ordered Ga0.5Al0.5As (Pmm2, orthorhombic) by r2SCAN -> cell volume per atom 23 Å³/atom
NiO (R-3m, rhombohedral), -1% uniaxial deformation along [1-100] by PBEsol -> cell volume per atom 9 Å³/atom [measured: unstrained NiO (Fm-3m): volume = 9.12 Å³/atom (diffraction)]
RbPCl6 (C2/m, monoclinic) by PBEsol -> cell volume per atom 28 Å³/atom
Rb2NaBaF6 (Fm-3m) by mBEEF -> cell volume per atom 20 Å³/atom
Ti2NiAl3 (R-3m, rhombohedral) by PBEsol -> cell volume per atom 15 Å³/atom
ordered V3Sn0.5Ge0.5 (Pm-3, cubic) by TM -> cell volume per atom 14 Å³/atom
ordered HgSe0.5S0.5 (Cmmm, orthorhombic) by PET-OMat-S (machine-learned potential) -> cell volume per atom 30 Å³/atom
Pb4Se2STe (Cm) by PET-MAD-S 1.6 (machine-learned potential) -> cell volume per atom 30 Å³/atom
Ca6Ni3Pd2Rh (Immm, orthorhombic) by r2SCAN-L -> cell volume per atom 21 Å³/atom
La3AsPSe (C2/c, monoclinic) by r2SCAN+SOC -> cell volume per atom 29 Å³/atom
ordered GaP0.2As0.6Sb0.2 (R3m, rhombohedral) by PBEsol -> cell volume per atom 23 Å³/atom
KInO2 (P6_3/mmc, hexagonal) by SevenNet-l3i5 (machine-learned potential) -> cell volume per atom 15 Å³/atom
Pd3Cu5 (Cmmm), +2.4% uniaxial strain along [001] by HSEsol (remark: doubtful: it relaxed to a cell whose proportions differ from the given one's by over 8%) -> cell volume per atom 13 Å³/atom
InBiV2O8 (I-4m2, tetragonal) by PET-MAD-S 1.6 (machine-learned potential) -> cell volume per atom 13 Å³/atom
Bi2Se3 (P-3m1, trigonal) by optB88-vdW -> cell volume per atom 31 Å³/atom [measured: Bi2Se3 (R-3m): volume = 28.38 Å³/atom (diffraction)]
HfTaZn2 (P4/mmm, tetragonal) by r2SCAN -> cell volume per atom 17 Å³/atom